Simulation summary

compound; space group; case; measured; theory; remark; result
W4V2CN5; P3m1; lattice parameters set to Nb4V2CN5 values; -; GGA-PBEsol; -; "300 K lattice-scattering resistivity in the basal plane 19.59 μΩ cm; phonon resistivity ρph parallel to c at T = 300 K 268.6 μΩ cm; electron-phonon coupling constant λ 0.522; electron MFP at 300 K 4.809 nm"
wurtzite AlSb; -; (0001)-plane biaxial strain: -2.25%; -; PET-MAD-S 1.6 (machine-learned potential); -; "E_strain 11.20 meV atom⁻¹; average in-plane stress (tensile positive) -2.759 GPa"
Cu2HgIn2Se3S2; Cm; -; -; PET-OMAD-S (machine-learned potential); without LO-TO splitting; maximum zone-center phonon frequency (no LO-TO splitting) 310 cm⁻¹
Ti2MoPt; P4/mmm; -; -; MACE-MPA-0 (machine-learned potential); -; volume per atom 15.8 Å3/atom
FeGa2Se4; P-42m; -; -; r²SCAN; not the ground state; "lattice parameter a 5.442 angstrom; c 5.729 angstrom; theoretical density 5.002 g/cm^3; average nearest-neighbor distance ⟨dNN⟩ 2.431 angstrom"
K2LiScBr6; I4/m; -; -; BEEF-vdW; -; volume per atom 31.1 Å3/atom
CaBi2SnO6; R3; -0.5% uniaxial strain along [11-20]; -; r²SCAN; -; "softest optical mode frequency at q = 0 (negative if unstable) 64.90 cm⁻¹; average ε∞ 5.037; long-wavelength refractive index n∞ averaged over polarisation directions 2.244"
Ag2HgGeS4; I-42m; -; -; DSH; -; calculated Eg 1.58 eV
TiMo2Pt2Al3; P4mm; -; -; MACE-MPA-0 (machine-learned potential); without LO-TO splitting; maximum zone-center phonon frequency (no LO-TO splitting) 286 cm⁻¹
BaSrCdMoO6; F-43m; -; -; HSE; -; softest optical mode frequency at q = 0 (negative if unstable) -153.3 cm⁻¹
ZrNiAl; P63/mmc; -; -; GGA-PBEsol; -; electron-phonon resistivity at 300 K 30.9 μΩ cm
V8Rh; I4/mmm; ε_[001] = +1.2%, uniaxial; -; r²SCAN; -; volume per atom 13.3 Å3/atom
Pd3Zn; Pm-3m; (001)-plane biaxial strain: -0.75%; -; LDA (VWN); -; "electronic density of states near the Fermi level (within about 0.2 eV) 1.044 states/eV per atom; average Fermi velocity 3.544 10⁵ m/s"
CsAsSTe; R3m; -; -; GGA-PBEsol; doubtful; orientationally averaged effective hole mass (harmonic average) 0.463 m₀
TaSi2C3; Imm2; -; -; GGA-PBEsol; -; E_f 0.08 eV atom⁻¹
SiO2; Pnma; -; SiO2 (P42/mnm): optical gap 8.75 eV (single crystal, 290 K, optical absorption threshold); r²SCAN; -; calculated direct band gap 6.971 eV
Li2HgSiS3Te; Cm; -; -; GGA-PBEsol; -; "S-wave velocity of the polycrystalline material 1.941 km s⁻¹; θD from the mean sound velocity 229.9 K"
Co2MoSi3; P-4m2; -; -; HSE; doubtful; calculated direct band gap 0.550 eV
Ga2AlBN4; P-42m; sheared by +2.25% between the [100] and [001] axes; -; HSE; -; calculated Eg 4.24 eV
GeSi11; P3m1; -; -; r²SCAN; -; E_f 0.02 eV atom⁻¹
Hg2STe; I-42d; lattice parameters set to Cd2STe values; -; GGA-PBEsol; -; softest optical mode frequency at q = 0 (negative if unstable) 18.18 cm⁻¹
AgInSe2; R-3m; ε_[1-100] = +0.75%, uniaxial; unstrained AgInSe2 (I-42d): volume 27.27 Å³/atom (diffraction); HSE; -; volume per atom 23.0 Å3/atom
Hf2PtAu; Cmmm; -; -; MACE-MPA-0 (machine-learned potential); -; "modulus of rigidity (Hill average) 25.58 GPa; Hill Young's modulus EH 72.63 GPa; ν_VRH 0.420; polycrystalline P-wave velocity 3.367 km s⁻¹; S-wave velocity of the polycrystalline material 1.252 km s⁻¹; θD from the mean sound velocity 158.4 K"
Mg2Zr2Al; I4/mmm; -; -; GGA-PBEsol; -; E_f -0.21 eV atom⁻¹
LaPt5Al2; I4/mmm; -; -; HSE; -; K0 168 GPa
Cs2SrCdCl6; Fm-3m; -; -; GGA-PBEsol; -; "modulus of rigidity (Hill average) 11.65 GPa; Hill Young's modulus EH 30.76 GPa; C11 55.98 GPa; C12 14.74 GPa; C44 7.79 GPa"
Mg2Pd3Sb; C2/m; -; -; r2SCAN+SOC; -; calculated Eg 0.00 eV
NaHSe; R3m; -; -; HSE03; -; calculated Eg 3.29 eV
HgZnS2; Pmn21; -; -; LDA; -; volume per atom 21.5 Å3/atom
ZnAlAsS; R3m; -; -; GGA-PBEsol; -; softest optical mode frequency at q = 0 (negative if unstable) 68.49 cm⁻¹
FeNi2Te4; C2/m; -; -; PET-OMat-S (machine-learned potential); without LO-TO splitting; maximum zone-center phonon frequency (no LO-TO splitting) 197 cm⁻¹
Na2RaSiS4; I-42m; -; -; r2SCAN+D3(BJ); -; volume per atom 24.9 Å3/atom